{"formula": "TlSbPBr", "sg": "R3m", "case": "-0.8% biaxial strain in the (0001) plane", "xc": "PET-OMAD-S (machine-learned potential)", "volume [A^3/atom]": 27}
{"formula": "hexagonal tungsten mononitride", "sg": "P-6m2", "xc": "SevenNet-l3i5 (machine-learned potential)", "formation energy from the elements [eV/atom]": -0.1, "experiment": "formation enthalpy = -24.5 kJ/mol (δ, WC-type, 298 K)"}
{"formula": "monoclinic AlGaMn4P4", "sg": "C2/m", "xc": "DFT (PBEsol)", "total magnetic moment per atom [μB/atom]": 0.2}
{"formula": "monoclinic ZnCdBr4", "sg": "P2/m", "xc": "HSE06@PBE", "calculated minimum direct band gap [eV]": 4.070}
{"formula": "monoclinic Ga2InBN4", "sg": "Pm", "xc": "DFT (PBE)", "average electron effective mass [m_e]": 0.18}
{"formula": "tetragonal calcium chloride", "case": "under an applied pressure of 1.5 GPa", "xc": "SCAN", "harmonic average of the effective mass of holes over crystal directions [m_e]": 1.974}
{"formula": "tetragonal GeSiO4", "sg": "I-4", "case": "uniaxial strain ε = -1% along [100]", "xc": "MACE-MPA-0 (machine-learned potential)", "ΔE vs. the undeformed cell [meV/atom]": 0.289, "uniaxial stress (+ tensile, − compressive) [GPa]": -0.560}
{"formula": "rhombohedral WSn2SiO8", "sg": "R3m", "xc": "HSEsol", "calculated band-gap energy [eV]": 3.0}
{"formula": "orthorhombic NbVO4", "sg": "Cmmm", "case": "under an applied pressure of 16 GPa", "xc": "DFT (r2SCAN)", "electronic DOS in a window of about ±0.2 eV centered on the Fermi energy [states/eV per atom]": 0.397, "DOS spin polarization near E_F [%]": 80.05, "largest atomic spin magnetic moment [Bohr magnetons]": 1.514}
{"formula": "tetragonal sodium lanthanum titanate (NaLaTi2O6)", "sg": "P4/mmm", "xc": "DFT (PBE)", "wavenumber of the lowest-lying optical phonon at the Brillouin zone centre (negative if imaginary) [cm^-1]": -68.30, "direction-averaged optical dielectric constant": 6.316}
{"formula": "monoclinic PtCo2Fe", "sg": "C2/m", "xc": "DFT (PBEsol)", "⟨d⟩ from the Pt site to its 14 NNs [Å]": 2.688}
{"formula": "orthorhombic HfZr3O8", "sg": "Pmm2", "case": "uniaxial strain ε = +1% along [001]", "xc": "PET-MAD-S 1.6 (machine-learned potential)", "volume [A^3/atom]": 11}
{"formula": "tetragonal FeAlNi2", "sg": "P4/mmm", "case": "uniaxial strain ε = +3% along [001]", "xc": "revPBE", "electronic DOS in a window of about ±0.2 eV centered on the Fermi energy [states/eV per atom]": 0.732, "Fermi velocity averaged over the Fermi surface [10⁵ m/s]": 3.316, "DOS spin polarization near E_F [%]": -50.42, "largest atomic spin magnetic moment [Bohr magnetons]": 2.795}
{"formula": "TaZrC", "sg": "P3m1", "xc": "DFT (PBE)", "electronic DOS in a window of about ±0.2 eV centered on the Fermi energy [states/eV per atom]": 1.008, "Fermi velocity averaged over the Fermi surface [10⁵ m/s]": 2.783}
{"formula": "MoWTe4", "case": "2D form, in-plane strain: -2.4%, biaxial", "xc": "Stillinger-Weber (force field)", "ΔE vs. the undeformed cell [meV/atom]": 14.48, "average in-plane stress σ_2D (+ tensile, − compressive) [N/m]": -2.760}
{"formula": "rhombohedral SnZn2GeO6", "sg": "R3", "xc": "DFT (PBE)", "remark": "doubtful", "harmonic average of the effective mass of holes over crystal directions [m_e]": 2.784}
{"formula": "zinc-blende aluminum nitride", "case": "+2% uniaxial deformation along [001], cell otherwise fixed", "xc": "PBE0+D4", "calculated minimum direct band gap [eV]": 5.843, "experiment": "AlN (F-43m): smallest direct gap = 5.93 eV (film, spectroscopic ellipsometry)"}
{"formula": "monoclinic WMoO4", "sg": "Pc", "xc": "DFT (r2SCAN)", "electronic DOS in a window of about ±0.4 eV centered on the Fermi energy [states/eV per atom]": 0.298}
{"formula": "monoclinic Ti2MnS2Se2", "sg": "C2/m", "xc": "r2SCAN+rVV10", "total magnetic moment per atom [μB/atom]": 0.5}
{"formula": "Ca2OF2", "sg": "Cmmm", "case": "on the lattice of Sr2OF2", "xc": "DFT (PBEsol)", "remark": "doubtful", "harmonic average of the effective mass of holes over crystal directions [m_e]": 3.228}
{"formula": "La2ScTiO6", "sg": "P4/mmm", "case": "at 8 GPa", "xc": "DFT (PBEsol)", "remark": "doubtful", "largest atomic spin magnetic moment [Bohr magnetons]": 0.000}
{"formula": "tetragonal NbScBa2O6", "sg": "P4/mmm", "xc": "PBEsol+U", "calculated minimum direct band gap [eV]": 0.595}
{"formula": "trigonal MoNbN2", "sg": "P-3m1", "xc": "PET-OMAD-S (machine-learned potential)", "remark": "without LO-TO splitting", "highest-frequency Γ mode without LO–TO splitting [cm^-1]": 587}
{"formula": "rhombohedral lead titanium oxide (PbTiO3)", "sg": "R3m", "xc": "hybrid DFT (HSE06)", "calculated minimum direct band gap [eV]": 3.405}